DFT results

With GGA-PBE, we obtain for TaS2 (P63/mmc) a formation energy per atom of -1.06 eV per atom. In the lab, it shows a formation enthalpy of -354 kJ/mol (powder, Kubaschewski's thermochemical tables). With r²SCAN, we obtain for RuOsTe4 (P21/c) an exothermicity of the O₂ uptake reaction of 3.09 eV per molecule and a relative mass taken up as O₂ in the first step of 12.0 %. Calculations on NiNaF₃ (Cmcm) with HSE yield a redshift of the HSE06 gap E_g upon FM alignment of the moments of 0.19 eV and an E_g (HSE06, FM) of 6.10 eV. With r²SCAN, we obtain for PdLi (P6̄m2) a ρ of 6.86 g/cm3, an E_coh per atom of 3.25 eV per atom and a total density of states (TDOS) at E_F of 0.27 per eV per atom. Calculations on MnPdO3 (R-3) with r2SCAN+U yield a net magnetic moment μ of 0.20 μB per atom. With r2SCAN+rVV10, we obtain for LiScS2 (R-3m) an energy change ΔE on losing sulfur as a solid of 2.85 eV per S atom and a weight loss as sulfur in the first decomposition step of 5.5 %. With HSE, we obtain for IrLiK₂F₆ (Fm3̄m) a computed minimum direct band gap of 4.60 eV. With r²SCAN, we obtain for TaCo3B2 (R-3m) a formation energy per atom of -0.40 eV per atom. With r²SCAN, we obtain for WTi₂C₃ (R3̄m) a formation energy per atom of -0.73 eV per atom. With r²SCAN, we obtain for SrAuGa2Si (I4mm) a ρ of 7.32 g/cm3, an E_coh per atom of 3.65 eV per atom and a total density of states (TDOS) at E_F of 0.29 per eV per atom. Calculations on KPbO₄B (P2₁/m) with r²SCAN yield a volume of 14.6 Å3/atom. Calculations on Th₂CN (R3̄m) with r²SCAN yield a net magnetic moment μ of 0.00 μB per atom. Calculations on PdK₂I₆ (Fm3̄m) (start: HSE06) with GW (G0W0 from HSE06) yield a computed band-gap energy of 1.03 eV. With a fit to the RPA's screening (on r2SCAN's bands), we obtain for SnSr₃Se₄ (Fmm2) an inverse range of the dielectric screening of 1.17 Å⁻¹. Calculations on NdMg3 (Fm-3m) with r²SCAN yield a rigidity modulus of 30.1 GPa and an elastic modulus of 72 GPa. Calculations on TiCrBeB3 (Pbam) with r²SCAN (remark: the magnetic order is undecided) yield a maximum atomic magnetic moment μ_max of 1.52 μ_B, a saturation magnetization of 0.29 T and a magnitude of the spin polarisation of the Fermi-level density of states of 38 %. Calculations on TaNaS₃ (C2/m) with r²SCAN yield a formation energy per atom of -1.16 eV per atom. Calculations on In₂Ni₇Si₈O₂₆ (P1) with r2SCAN+U (remark: the magnetic order is undecided) yield a net magnetic moment μ of 0.05 μB per atom. Calculations on MgLi₂F₄ (Imma) with the RPA on the volume (on PBEsol's orbitals) yield a volume in the random-phase approximation of 10.06 Å3/atom. With r²SCAN, we obtain for RhCoV (I4mm) a volume of 12.7 Å3/atom. Calculations on LaAc2MnO (P4/mmm) with r²SCAN yield a volume of 28.6 Å3/atom. With GGA-PBE, we obtain for VTi₂B₆ (P6/mmm) a B_0 of 263 GPa. Calculations on MnCaSrO₄ (I4mm) with r2SCAN+U yield a volume of 12.2 Å3/atom. With r2SCANh, we obtain for Ag2AlTe2I (I-4m2) a computed band-gap energy of 1.65 eV. With HSE, we obtain for SbAsO₃ (P2₁/c) a computed band-gap energy of 4.49 eV. Calculations on MnNbI6 (R3) with r2SCAN+U+rVV10 (remark: the magnetic order is undecided) yield a net magnetic moment μ of 0.75 μB per atom. With r2SCAN+U, we obtain for VCoLiO₄ (Imma) a degree of spin polarisation of a current flowing in the best direction of 0.0 %, a largest altermagnetic splitting between spin-up and spin-down bands of 0.00 eV, a mean altermagnetic band splitting of 0.000 eV and an E(lowest non-altermagnetic order) − E(lowest altermagnetic order) of -2.9 meV per magnetic atom. Calculations on ThOF₂ (P3̄c1) with r²SCAN yield a volume of 13.0 Å3/atom. Calculations on AlLiF₄ (Cmcm) with r²SCAN yield a ρ of 2.79 g/cm3, an E_hull (compound itself excluded from the hull) of 53 meV per atom and an E_coh per atom of 5.05 eV per atom. Calculations on Ce2ScCo6 (P-3m1) with GGA-PBE yield a maximum atomic magnetic moment μ_max of 0.92 μ_B, a saturation magnetization of 0.22 T, a magnitude of the spin polarisation of the Fermi-level density of states of 35 % and an E(lowest non-FM order) − E(FM) of 2 meV per magnetic atom. Calculations on brucite (MgO₂H₂) with r2SCAN+rVV10 yield a ρ of 2.47 g/cm3, an E_hull (compound itself excluded from the hull) of -21 meV per atom and an E_coh per atom of 4.35 eV per atom. Measurements on it find a density of 2360 kg/m³ (brucite, 288 K) and a cohesive energy of 2007 kJ/mol (standard enthalpy of atomization). With DD-r2SCANH with spin-orbit coupling, we obtain for TaBiBa₂O₆ (R3̄) an offset of the lowest direct gap above the band gap computed with DD-r²SCANH of 0.03 eV.